Calculated properties

Q: What does PBEsol+D3(BJ) give for the fluorite-type Al₂Cu(110) surface (Fm3̄m) (8.1 Å slab)?
A: The calculated bandgap is 0.00 eV.
Experiment gives bulk Al2Cu (Al2Cu type, I4/mcm) a band gap of 0 eV (a metal, no gap).

Q: What does HSE give for B₂AlP₂As (P3m1)?
A: The calculated bandgap is 1.29 eV.

Q: What does HSE give for a (112̄0) thin film of Bi (~12 Å thick, outermost Bi replaced by Sb) (remark: doubtful: the step to a band edge, which was taken from another method's bands, may not hold here)?
A: The calculated bandgap is 0.00 eV.

Q: What does GGA-PBEsol give for the AuBiTe₄(100) surface (P2/m) (5.9 Å slab)?
A: The calculated bandgap is 0.00 eV.

Q: What does HSE06@PBE give for a 2D sheet of InGaSeTe (Cm) (N = 2 layers)?
A: The calculated bandgap is 1.45 eV.

Q: What does GGA-PBE give for the (010) surface of TiMoSi2 (P21/m) (8.0 Å film)?
A: The calculated bandgap is 0.00 eV.

Task: estimate the HSE06+D3(BJ)-ATM result for BiSbSeS2 (R3m).
Answer: calculated bandgap 0.62 eV

Q: What does HSE give for In₃TeSeS (Cm)?
A: The calculated bandgap is 0.97 eV.

Task: estimate the vdW-DF-cx result for TiTaSi2 (P-6m2).
Answer: calculated bandgap 0.00 eV

Task: estimate the GGA-PBEsol result for Ta₂VN₃ (P6̄).
Answer: calculated bandgap 0.00 eV

Q: What does HSEsol give for the (010) surface of γ-CsPbI3 (Pnma) (4.9 Å film)?
A: The calculated bandgap is 3.81 eV.

Task: estimate the GGA-PBE result for the L12 LaPd₃(111) surface (12.2 Å slab).
Answer: calculated bandgap 0.00 eV
In the lab, bulk LaPd3 (Pm-3m) shows a band gap of 0 eV (a metal, no gap).

Q: What does LDA give for TiAlN₂ (P3m1)?
A: The calculated bandgap is 0.00 eV.

Task: estimate the HSE06@PBE result for B1 BaSe.
Answer: calculated bandgap 2.81 eV
When it is measured, the band gap is 3.58 eV.

Q: What does LDA give for a sheet of ZrTi2SnS8 (P2) (1 layer) (remark: doubtful: the gap is so narrow that the bands may be crossed or inverted)?
A: The calculated bandgap is 0.11 eV.

Task: estimate the r2SCAN+rVV10 result for the Hf₂TiC₃(010) surface (Cmmm) (6.8 Å slab).
Answer: calculated bandgap 0.00 eV